{"formula": "SnSi4C5", "sg": "R3m", "case": "-1.5% biaxial strain in the (10-10) plane", "xc": "GFN1-xTB (tight binding)", "CBM effective mass [m_e]": 0.64}
{"formula": "LiLu4InS8", "sg": "F-43m", "xc": "GGA-PBEsol", "enthalpy of formation [eV per atom]": -1.74}
{"formula": "Mn2PBr", "sg": "P3m1", "xc": "rev-vdW-DF2", "V/N [Å³/atom]": 21.4}
{"formula": "zincblende AlP", "sg": "F-43m", "case": "-2% equibiaxial strain in (001)", "xc": "GFN1-xTB (tight binding)", "V/N [Å³/atom]": 21.1}
{"formula": "V4GeSn3", "sg": "P2/m", "xc": "r²SCAN", "remark": "doubtful", "V/N [Å³/atom]": 19.9}
{"formula": "ZrTi3Si4", "sg": "Pm", "xc": "r²SCAN+SOC", "remark": "doubtful: it includes the strain energy of another functional's geometry", "enthalpy of formation [eV per atom]": -0.82}
{"formula": "HfZr2TiO8", "sg": "I-42m", "case": "+1% [110] uniaxial strain", "xc": "PET-MAD-S 1.6 (machine-learned potential)", "V/N [Å³/atom]": 11.0}
{"formula": "SnHfSi2O8", "sg": "Pm", "xc": "vdW-DF-cx", "CBM effective mass [m_e]": 0.46}
{"formula": "Sb2Te3", "sg": "R-3m", "xc": "PET-OMat-S+D3(BJ) (machine-learned potential)", "Voigt–Reuss–Hill shear modulus [GPa]": 15.22, "VRH Young's modulus [GPa]": 38.05, "elastic tensor component C11 [GPa]": 54.83, "elastic tensor component C12 [GPa]": 12.38, "elastic tensor component C13 [GPa]": 19.84, "elastic tensor component C33 [GPa]": 26.06, "measured": "shear modulus 18 GPa (polycrystal, 300 K, resonant ultrasound), Young's modulus 45 GPa (polycrystal, 300 K, resonant ultrasound)"}
{"formula": "CsNiP3O9", "sg": "R3", "xc": "GGA-PBE", "enthalpy of formation [eV per atom]": -1.99}
{"formula": "SnBi2Sb2Te7", "sg": "P-3m1", "case": "under 1.5 GPa", "xc": "PET-OMat-S+D3(BJ) (machine-learned potential)", "V/N [Å³/atom]": 31.3}
{"formula": "AuCuSn2", "sg": "P3m1", "case": "-2% [0001] uniaxial strain", "xc": "PET-OMat-S (machine-learned potential)", "V/N [Å³/atom]": 21.4}
{"formula": "MnGa", "sg": "Pm-3m", "case": "using the MnNi cell parameters", "xc": "r²SCAN", "magnetic moment per atom [μB/atom]": 0.00}
{"formula": "GaAlNP", "sg": "Pmc21", "case": "+0.75% equibiaxial strain in (001)", "xc": "SevenNet-l3i5 (machine-learned potential)", "elastic strain energy [meV/atom]": 0.742, "average of the two in-plane principal stresses (tension taken as positive) [GPa]": 1.029}
{"formula": "AuGaSSe", "case": "sheet", "xc": "PET-OMat-S (machine-learned potential)", "remark": "without LO-TO splitting", "maximum zone-center phonon frequency (no LO-TO splitting) [cm-1]": 260}
{"formula": "rocksalt GaN", "sg": "Fm-3m", "xc": "LDA", "Poisson's ratio (Voigt–Reuss–Hill average)": 0.226, "isotropic aggregate VP [km/s]": 7.846, "speed of sound (shear waves, polycrystal) [km/s]": 4.666, "Debye temperature (elastic) [K]": 731.8, "measured": "GaN (P63mc): longitudinal speed of sound 7.799 km/s (single crystal, average of measured single-crystal elastic constants), transverse speed of sound 4.44 km/s (from the single-crystal elastic constants), Debye temperature 600 K (298 K); GaN (wurtzite, P63mc): Poisson's ratio 0.23"}